[optB86b-vdW] Bi7O5F11 (space group C2): ΔEf = -2.17 eV/atom
[B3LYP] hexagonal Ce2O3: ΔEf = -3.74 eV/atom; vs observed: formation enthalpy -1796.2 kJ/mol (298 K)
[DFT-PBEsol] Nb5Ge3 (space group I4/mcm): ΔEf = -0.55 eV/atom
[rev-vdW-DF2] α-SnS (space group Pnma): ΔEf = -0.54 eV/atom; vs observed: formation enthalpy -100.42 kJ/mol, or -0.52039 eV/atom (298 K)
[DFT (r2SCAN)] α-WC: ΔEf = -0.18 eV/atom; vs observed: formation enthalpy -9.1 kcal/mol (hexagonal)
[r²SCAN+rVV10] monoclinic GaTe (space group C2/m): ΔEf = -0.42 eV/atom; vs observed: formation enthalpy -78 kJ/mol (298 K, calorimetry)
[DFT (r2SCAN)] Cr2N (space group P-31m): ΔEf = -0.44 eV/atom; vs observed: formation enthalpy -30.5 kcal/mol (298 K)
[revPBE+D3] Tm2S3 (space group Ia-3): ΔEf = -2.18 eV/atom
[hybrid DFT (HSE06)] orthorhombic perovskite TbScO3: ΔEf = -3.70 eV/atom
[PET-MAD (a learned potential that was trained on r²SCAN), at its own relaxed structure and not DFT's] H3PO4 (space group P21/c): ΔEf = -1.61 eV/atom; vs observed: formation enthalpy -1280 kJ/mol (298 K, thermochemical tables)
[vdW-DF3-opt2] Ba3MgTa2O9 (space group P-3m1): ΔEf = -3.27 eV/atom
[vdW-DF2] Tl6SeI4 (space group P4/mnc): ΔEf = -0.69 eV/atom; vs observed: formation enthalpy -609.7 kJ/mol (298 K, EMF)
[PBE0] pyrochlore Yb2Ti2O7: ΔEf = -3.36 eV/atom
[revTPSS] L12 TaRh3: ΔEf = -0.62 eV/atom
[r²SCAN-L] TlAsS2 (space group P21/c): ΔEf = -0.35 eV/atom
[r²SCANh] IrSb3 (space group Im-3): ΔEf = -0.47 eV/atom; vs observed: formation enthalpy -182 kJ/mol (powder, high-temperature direct synthesis calorimetry)
[LAK] olivine-type Cd2GeO4 (space group Pnma): ΔEf = -1.67 eV/atom
[r²SCAN, corrected for spin-orbit coupling] Hf3Ge2 (space group P4/mbm): ΔEf = -0.76 eV/atom
[B3LYP] ScRh3 (space group Pm-3m): ΔEf = -0.84 eV/atom; vs observed: formation enthalpy -206.8 kJ/mol (powder, direct synthesis calorimetry)
[revPBE] γ-Ge3N4 (space group Fd-3m): ΔEf = 0.25 eV/atom; vs observed: Ge3N4 (phase not stated): formation enthalpy -67 kJ/mol, or -0.099 eV/atom (298 K)
[rev-vdW-DF2] stibnite Sb2S3 (space group Pnma): ΔEf = -0.32 eV/atom; vs observed: formation enthalpy -36 kcal/mol, or -0.312 eV/atom (298 K)
[HSEsol] InBr (space group Cmcm): ΔEf = -0.69 eV/atom; vs observed: formation enthalpy -0.9084 eV/atom (298 K)
[DFT (LDA)] ZrB12 (space group Fm-3m): ΔEf = -0.23 eV/atom
[vdW-DF3-opt2] Na2O (space group Fm-3m): ΔEf = -1.35 eV/atom; vs observed: formation enthalpy -99.45 kcal/mol, or -1.438 eV/atom (291 K)
[hybrid DFT (HSE06)] Mn5Si3O12 (space group Ia-3d): ΔEf = -2.36 eV/atom
[DFT (r2SCAN)] LaSbS2Br2 (space group P21/c): ΔEf = -1.53 eV/atom
[revPBE] CaC2-type LaC2: ΔEf = -0.16 eV/atom; vs observed: formation enthalpy -17 kcal/mol (298 K)
[LAK] orthorhombic As2O5: ΔEf = -1.23 eV/atom; vs observed: formation enthalpy -924.9 kJ/mol
[hybrid DFT (HSE06)] HoPt2 (space group Fd-3m): ΔEf = -1.22 eV/atom
[BEEF-vdW] FeB-type HfSi (space group Pnma): ΔEf = -0.79 eV/atom; vs observed: formation enthalpy -34 kcal/mol (298 K, listed as formation energy)
[BLYP] Na2ZnGe2Se6 (space group I4/mcm): ΔEf = -0.64 eV/atom
[optB86b-vdW] Cs2Ba3(P2O7)2 (space group P212121): ΔEf = -2.76 eV/atom